DFT results

- intermetallic FeNi5 [P4/mmm], (1 1 0)-oriented surface, 6.9-Å-thick slab: WC electronic DOS in a window of about ±0.2 eV centered on the Fermi energy 1.406 states/eV per atom, spin polarisation near the Fermi level -76.27 %, largest local spin magnetic moment μ_spin 3.022 μB
- intermetallic Sc3IrGa3 [C2/m], Al incorporated on the Ga sublattice (next to 1 Ga and 3 Ir), 1 of 18 replaced: r2SCAN substitutional energy -0.10 eV
- ordered In0.125Ga0.875As0.25Sb0.75 [P1], neutral Ga vacancy (site 6 of 7), relative to the pure elements, supercell of 32 atoms: PBEsol (remark: doubtful) E_f 2.23 eV
- Fe [P6/mmm], (11-20)-oriented surface, 9.5-Å-thick slab: PBEsol+DMFT maximum long-time d-shell magnetic moment in the paramagnetic phase 1.603 μB, maximum equal-time d-shell moment 2.323 μB, quasiparticle mass enhancement 2.652
- intermetallic Pd3Ni2 [C2/c]: PBEsol cell volume per atom 13.1 A^3/atom
- intermetallic Ca2Ag4ZnGa3 [C222], In incorporated on the Ga sublattice (4-fold site), 1 of 9 replaced: r2SCAN electronic DOS in a window of about ±0.4 eV centered on the Fermi energy 0.443 states/eV per atom
- Ti2GaC MAX phase [P63/mmc], (10-10) surface, 10.5 Å film: HSE06 computed band gap Eg 0.00 eV
- monoclinic ZnP2, B incorporated on the P sublattice (site 4 of 4), 1 of 16 replaced: HSE06 (remark: doubtful: the moment doesn't fit the electron count, so bands are partly filled on this k-mesh) computed widest band gap in the vicinity of the Fermi level 0.765 eV, computed energy separation between the highest filled and lowest empty states 0.000 eV, total spin magnetic moment of the cell 1.001 μB, largest local spin magnetic moment μ_spin 0.191 μB [experiment: undoped ZnP2 (beta, monoclinic, P21/c): band gap = 1.6 eV (exciton optical spectroscopy)]